Ba3Lu4O9 (R3), +2.4% isotropic strain within the (10-10) plane by MACE-MPA-0 (machine-learned potential) => energy relative to the unstrained cell 12.11 meV/atom, mean in-plane stress, positive in tension 4.825 GPa
tetragonal AgTe2Tm by PBEsol => energy of formation -0.80 eV per atom
YRu2GeP (I4mm) by PET-OMat-S (machine-learned potential) => energy of formation -0.87 eV per atom
SrMg2In (F-43m) by HISS => longitudinal speed of sound in a polycrystal 3.904 km/s, transverse speed of sound in a polycrystal 2.240 km/s, elastic Debye temperature 246.1 K
CdSbO2Cl (P21/m) by r2SCAN+D4 (remark: without LO-TO splitting) => top optical phonon 620 cm⁻¹
La5SbP4 (Immm) by PBEsol (remark: without LO-TO splitting) => top optical phonon 259 cm⁻¹
AsGaInP (Pmm2), -2.4% [001] uniaxial strain by PBEsol => volume 23.8 Å³ per atom
BeTe (F-43m) by LDA => energy of formation -0.36 eV per atom
CsNa2CuO2 (I4/mmm) by TASK => calculated smallest direct gap 3.157 eV
BeP2Sn (I-42d) by PBEsol => lowest optical phonon at the zone centre (negative if imaginary) 97.67 cm⁻¹, mean lattice thermal conductivity at 300 K 30.31 W/(m K), lattice thermal conductivity across the c axis at 300 K 31.38 W/(m K), lattice thermal conductivity along the c axis at 300 K 28.18 W/(m K), mean lattice thermal conductivity at 300 K with a single isotope of each element 34.96 W/(m K)
SiSn3Sr (Fmm2) by SOGGA11 => volume 29.9 Å³ per atom
GeLi2N2O2Zr (Pmm2) by TASK (remark: doubtful) => hole mass (harmonic mean over directions) 0.815 m_e
MgTiO3 (Cmc21) by r2SCAN (remark: without LO-TO splitting) => top optical phonon 755 cm⁻¹ [lab value: MgTiO3 (R-3): highest zone-centre phonon = 714 cm⁻¹ (powder, 293 K, Raman spectroscopy)]
BiBr2I4Li2Tl (P1) by r2SCAN => energy of formation -1.14 eV per atom
AsGaIn3P3 (R3m) by SOGGA => volume 24.5 Å³ per atom
Ag2CuPt (Cmmm) by PET-OMat-S (machine-learned potential) (remark: without LO-TO splitting) => top optical phonon 212 cm⁻¹
As2Ba3In2P2 (C2) by MACE-MPA-0+D3(BJ) (machine-learned potential) => shear modulus (Hill average) 22.01 GPa, Young's modulus (Hill average) 56.56 GPa, highest zone-centre vibration of the computed cell 294.8 cm⁻¹, energy of mixing from Ba3In2P4 and Ba3In2As4 in the C2/c structure 1.426 meV/atom, Poisson's ratio (Hill average) 0.285, longitudinal speed of sound in a polycrystal 3.768 km/s
MoNb3W2 (P2/m) by r2SCAN+SOC => density of states within about 0.2 eV of the Fermi level 0.617 states/eV per atom
BaFeO3 (Pm-3m) by HSE06 => volume 12.2 Å³ per atom [lab value: BaFeO3 (R3m): volume = 13.08 Å³/atom (293 K, diffraction)]
Sr2Ni4SiGe3 (Amm2) by PBEsol => volume 17.0 Å³ per atom
AgAlTiZn (Pmmm) by BLYP => energy of formation -0.16 eV per atom
Co8W (I4/mmm) by PET-OMat-S (machine-learned potential) => energy of formation 0.05 eV per atom
Ba2FeLaO6 (Fm-3m) by r2SCANh (remark: not the ground state) => largest spin moment on one atom 2.832 μB
IrPSb (P2_1/c), +1.5% isotropic strain within the (001) plane by PBEsol => energy relative to the unstrained cell 9.414 meV/atom, mean in-plane stress, positive in tension 5.335 GPa
Sc3MgIn2 (P4/mmm) by HSE06 => elastic constant C33 84.57 GPa, elastic constant C44 66.90 GPa, Poisson's ratio (Hill average) 0.274
magnesiocoulsonite (MgO4V2), +1% isotropic strain within the (001) plane by PBEsol+SOC (remark: not the ground state) => density of states within about 0.4 eV of the Fermi level 0.638 states/eV per atom, largest spin moment on one atom 1.749 μB, largest orbital moment on one atom, in size 0.040 μB [lab value: MgO4V2 (Fd-3m): ordered moment = 0.47 μB (for V, the component along c, at a low temperature, by neutron diffraction, on a single crystal)]
Zr3Cu2NiGa3 (P-62m) by HSE06 => density of states within about 0.2 eV of the Fermi level 0.336 states/eV per atom
AuAsCO (P21/m) by r2SCAN+D3(BJ) => mean electron mass 0.64 electron masses
As2CoLaNi (F222) by HSE06 => density of states within about 0.4 eV of the Fermi level 0.338 states/eV per atom, spin polarisation near the Fermi level -2.41 %, largest spin moment on one atom 1.844 μB
1T-titanium(IV) selenide, shear strain of +1.5% between the [1-100] and [0001] directions by HSE06+D3(BJ) => density of states within about 0.2 eV of the Fermi level 0.102 states/eV per atom
AuLa2LiO2Se2 (P-4m2) by r2SCAN => mean electron mass 0.29 electron masses
AsB5Bi2P2 (C2) by r2SCAN => density 6.704 g/cm³, mean distance to the nearest neighbour 2.053 Å, lattice constant a 11.02 Å, lattice constant b 4.949 Å, lattice constant c 7.787 Å, β of the conventional cell 134.7 °